Calculated properties

Crystal & Symmetry & Case & Theory & Remark & Result & experiment \\
\hline
Lu2I3Cl3 & R32 & - & r2SCAN+rVV10 & - & volume 45.4 Å³/atom & - \\
SrLa3Al8 & P-4m2 & - & r²SCAN & - & energy of formation -0.48 eV/atom & - \\
paraelectric alpha-K$_{2}$ZnBr$_{4}$ & - & - & GGA-PBE & - & volume 35.9 Å³/atom & volume = 33.26 Å³/atom (291 K, diffraction) \\
Ba$_{3}$UO$_{6}$ & No. 148 & - & r²SCAN & - & net moment 0.00 μB/atom & - \\
HgCdTe$_{2}$ & No. 65 & - & HSE & - & calculated band gap 0.81 eV & - \\
AgTcO$_{4}$ & No. 121 & - & r²SCAN & - & energy of formation -1.18 eV/atom & - \\
Ru$_{2}$P & No. 62 & - & GGA-PBE & - & energy of formation -0.41 eV/atom & - \\
TbAuSn & No. 186 & compare: structure & RPBE & 4f levels left out & volume in RPBE 24.77 Å³ per atom; formation energy in RPBE -0.799 eV per atom & - \\
Er$_{6}$Sc$_{2}$As$_{7}$ & No. 225 & - & r²SCAN & - & energy of formation -1.58 eV/atom & - \\
Sr$_{2}$MnInO$_{5}$ & No. 46 & - & r2SCAN+U & the magnetic order is undecided & largest atomic moment 3.23 μB; magnetisation 0.35 T; lead of parallel spins over the best other order 0.0 meV per magnetic atom & - \\
BiMnO$_{3}$ & No. 15 & element: Mn & PBEsol+U+V (U and V by linear response) & - & band gap by PBEsol+U+V 0.87 eV & band gap = 0.9 eV (monoclinic distorted perovskite, powder, soft X-ray emission and absorption) \\
NaTe$_{3}$ & No. 165 & - & a learned potential, harmonic, on a structure that the potential relaxed and DFT didn't & - & lowest optical phonon at Γ (negative if imaginary) by a learned potential -15 cm⁻¹; highest phonon at Γ without the LO shift by a learned potential 172 cm⁻¹; lowest phonon among the waves that double the cell (negative if imaginary) by a learned potential 14 cm⁻¹; most imaginary phonon (negative, or 0 if there is none) by a learned potential -15 cm⁻¹; top of the phonon spectrum by a learned potential 176 cm⁻¹ & - \\